First-principles data

- monoclinic C14F8S4 (P2_1/c): r²SCAN+rVV10 average volume per atom 13.3 Å^3/atom [lab value: volume = 14.04 Å³/atom (293 K, diffraction)]
- monoclinic C5H11GdO8 (P2_1/m): r²SCAN+rVV10 Vzz(Gd) 10.4 ×10²¹ V/m², electric field gradient asymmetry η at the gadolinium nucleus 0.32, unsigned quadrupole coupling constant (QCC) of Gd 320 MHz, highest Gd NQR frequency 163 MHz
- tetragonal AgFePd2 (P4/mmm): r2SCAN N_3d(EF) of Fe in states/(eV·Fe atom) 0.60, N_4d(EF) of Pd in states/(eV·Pd atom) 0.17, N_4d(EF) of Ag in states/(eV·Ag atom) 0.049
- tetragonal HfInRu2 (P4/mmm): r2SCAN abs. cross section per particle volume (small sphere in water, 400–700 nm) 9.0 μm²/μm³, abs. cross section per particle volume (small sphere in water, 700–1350 nm) 7.9 μm²/μm³